Simulation summary

According to DFT-PBEsol, ordered In0.25Ga0.75N [R3m] (same cell size and shape as InAl3N4) has a calculated band gap of 0.7 eV. In the lab, In0.25Ga0.75N (alloy, wurtzite, P63mc) shows a band gap of 2.71 eV (film, spectroscopic ellipsometry).

At the r2SCAN+rVV10 level, C4 F4 N4 S1 Se3 Sn4 [Pm] (+1.5% (001) biaxial strain) shows an energy relative to the unstrained cell of 0.802 meV/atom and a mean in-plane stress, positive in tension of 0.506 GPa.

According to LAK, CoIrPt4 [Cmmm] (remark: doubtful) has a volume of 15 Å³/atom.

According to rev-vdW-DF2, Cl1 Ga1 S1 [Amm2] (+1.5% (001) biaxial strain) has a calculated band gap of 2.2 eV.

At the DFT-PBEsol level, In1 N8 Sc1 Y6 [P2/m] (uniaxial strain ε = -1.6% along [100]) shows a calculated smallest direct gap of 0.383 eV.

At the PET-OMat-S (machine-learned potential) level, La1 P1 Rh1 [I4_1md] shows an energy of formation of -1.3 eV/atom.

According to AM05, Ba1 O6 Sr1 Zr2 [Imm2] (uniaxial strain ε = +1% along [100]) has a mean electron mass of 0.66 m_e.

According to PET-MAD-S 1.6 (machine-learned potential), As1 B2 P1 [I-42d] has a shear modulus (Hill average) of 137.6 GPa, a Young's modulus (Hill average) of 315.5 GPa, an elastic constant C11 of 290.1 GPa, an elastic constant C12 of 77.23 GPa, an elastic constant C13 of 78.60 GPa and an elastic constant C33 of 289.9 GPa.

At the DFT (r2SCAN) level, Ni1 Si4 Ti1 [F222] shows a density of 4.640 g/cm³, a mean distance to the nearest neighbour of 2.518 Å, a lattice constant a of 4.635 Å, a lattice constant b of 7.903 Å, a lattice constant c of 8.556 Å and a mean distance from the Si site to its first shell of neighbours of 2.692 Å.

At the PBEsol+DMFT level, Br1 I2 Ti1 [Ama2] (+3% strain along the [010] axis, no transverse cell relaxation) shows a largest lasting moment of a d shell in the paramagnet of 0.871 μB, a largest instantaneous moment of a d shell of 1.542 μB and a mass enhancement of the quasiparticles of 2.326.

At the HSE06@PBE level, Mg2 O3 Zn1 [I4/mmm] (+0.5% (100) biaxial strain) shows a calculated smallest direct gap of 4.981 eV.

At the DFT (r2SCAN) level, a two-dimensional structure of Hf1 S2 Te2 Zr1 (uniaxially strained in-plane by +0.5%, normal to a shortest lattice vector) shows an energy relative to the unstrained cell of 0.164 meV/atom and a uniaxial stress, positive in tension of 0.320 N/m.

At the SevenNet-0 (machine-learned potential) level, a sheet of PbFI (-1% uniaxial strain in its plane, at right angles to a shortest lattice vector) shows a lowest optical phonon at the zone centre (negative if imaginary) of 32.51 cm⁻¹.

At the HSE06+D3 level, C16H11BrO [P21/c] (at 3 GPa) shows a calculated band gap of 2.5 eV.

According to HLE17, 1T-HfSe2 (uniaxial strain ε = +3% along [1-100]) has a hole mass (harmonic mean over directions) of 0.317 m_e.

At the DFT (LDA) level, Fe2AlB2 MAB phase (+2.4% (001) biaxial strain) shows a density of states within about 0.2 eV of the Fermi level of 0.768 states/eV per atom, a spin polarisation near the Fermi level of -0.68 % and a largest spin moment on one atom of 0.740 μB. When unstrained Fe2AlB2 (orthorhombic Fe2AlB2 type, Cmmm) is measured, the ordered moment is 1 μB (powder, for Fe, magnetometry).

According to SevenNet-0 (machine-learned potential), Na2 O3 S1 [P2_1/c] has a bulk modulus of 31 GPa.

According to MACE-MPA-0 (machine-learned potential), Mo4 Ni1 Pt2 Rh1 [Amm2] has a bulk modulus of 253 GPa.

According to DFT (r2SCAN), Hg1 Mg2 S1 Se2 [Cmc2_1] has an energy of formation of -1.1 eV/atom.

At the hybrid DFT (HSE06) level, UGa3 [Pm-3m] shows an energy of formation of -0.6 eV/atom. When UGa3 (Pm-3m) is measured, the formation enthalpy is -153 kJ/mol (298.15 K, liquid gallium solution calorimetry).

According to hybrid DFT (HSE06), As2 Nb1 [C2/m] (+2.4% (001) biaxial strain) has a volume of 18 Å³/atom. Measurements on unstrained As2 Nb1 (C2/m) find a volume of 18.01 Å³/atom (295 K, diffraction).

According to PET-OMat-S (machine-learned potential), Ag1 Bi1 Co1 In1 [Pmn2_1] has a lowest optical phonon at the zone centre (negative if imaginary) of 36.95 cm⁻¹.

According to DFT (LDA), Pt1 S2 [R-3m] (pressure: 6 GPa) has a calculated band gap of 0.5 eV. As measured, Pt1 S2 (P-3m1) at ambient pressure has a band gap of 0.7 eV (powder, quoted from Hulliger).

At the r2SCAN+D3(BJ) level, Sb4Te3 [R-3m] (+2.4% uniaxial strain along [0001]) shows a mean transverse strain of -0.491 %.